Task: estimate the r²SCAN-L result for L12 Cu3Ag.
Answer: V/N 13.3 Å³/atom

Q: What does r²SCAN+D3(BJ) give for C18H12N6NiS4 (P-1)?
A: The V/N is 12.2 Å³/atom.
Experiment gives C18H12N6NiS4 (P-1) a volume of 12.44 Å³/atom (100 K, diffraction).